DFT-PBEsol predicts that the (11-20) surface of CoCu [P-6m2] (3.7 Å film) has a DOS within ~0.2 eV of EF of 1.089 states/eV per atom, a spin polarization near the Fermi level of -64.13 % and a maximum local spin moment of 1.898 Bohr magnetons.

PBE+D3(BJ) gives a sheet of ordered In0.75Ga0.25Se [P2_1/m] (thickness of 2 layers) a cleaving energy of 0.29 J m-2.

SCAN predicts that Sc2BiFeO6 [R3] has a calculated max. energy gap near EF of 1.716 eV and a calculated E_gap (HOMO-LUMO) of 1.716 eV.

DFT-r2SCAN gives a neutral In vacancy in ScCu3In2O6 [C2/m] (36-atom cell) a total magnetization of the cell of 3 Bohr magnetons and a maximum local spin moment of 0.286 Bohr magnetons.

Experiment gives CsPbBr3 (orthorhombic, Pnma) a density of 4.86 g/cm³. DFT-PBE predicts that cesium lead bromide [I4/mcm] has a cell length a of 8.325 Å, a cell parameter along the c axis of 12.15 Å, a density of 4.574 g/cm^3, an average distance from each atom to its closest neighbor of 3.178 Å and a mean Pb–neighbor distance (6 nearest neighbors) of 3.032 Å.

PW91 gives IrO2 [P42/mnm] a DOS within ~0.4 eV of EF of 0.484 states/eV per atom.

DFT-PBEsol predicts that an ordered In0.5Ga0.5Sb(11-20) slab [P3m1] (6.7 Å thick layer) has a conduction band minimum below the vacuum level of 4.45 eV.

DFT-PBE gives the (010) surface of Si2N2O [Cmc21] (11.0 Å film) (remark: doubtful: it includes the strain energy of another functional's geometry) a surface formation energy of 2.02 J m-2.

DFT-r2SCAN gives InBP2 [P3m1] a cell length a of 3.645 Å and a cell parameter along the c axis of 6.316 Å.

GFN1-xTB (tight binding) gives a B-for-C substitution (BC) (site 2 of 6) in silicon carbide [Pm] (1/12 substitution) a DOS within ~0.4 eV of EF of 0.046 states/eV per atom.

PBE+D3(BJ) gives a sheet of WSSe [P-3m1] (1L) a cleaving energy of 0.57 J m-2.

Measurements on BaS (Fm-3m) find a band gap of 3.78 eV (rock salt, indirect). HSE06@PBE gives rock-salt barium sulfide a calculated E_gap of 3.07 eV.

In experiments on Al0.5Ga1.5O3 (alloy, monoclinic beta, C2/m), the band gap is 5.15 eV (film, XPS energy loss onset). DFT-r2SCAN predicts that N substituting for O (site 2 of 6) in Ga3AlO6 [Cm] (1 in 18) has a calculated max. energy gap near EF of 2.356 eV and a calculated E_gap (HOMO-LUMO) of 2.356 eV.

DFT-PBE gives ordered Sn0.5Si0.5O2 [C2] a V/N of 19.4 Å³ per atom.

HSE06@PBE predicts that the (001) surface of scheelite-type CaMoO4 [I41/a] (11.6 Å film) has an ionization potential (IP) of 8.69 eV.

DFT-r2SCAN predicts that CaBi2 [Cmcm] has a DOS within ~0.2 eV of EF of 0.319 states/eV per atom.